brownmillerite GaMnSr2O5
functional: optPBE-vdW
DOS within ~0.4 eV of EF: 0.080 states/eV per atom
spin polarisation of the electronic states near the Fermi level: 99.53 %
largest local spin magnetic moment μ_spin: 3.567 μ_B
experimental value: ordered moment = 3.16 μB (for Mn, neutron powder diffraction)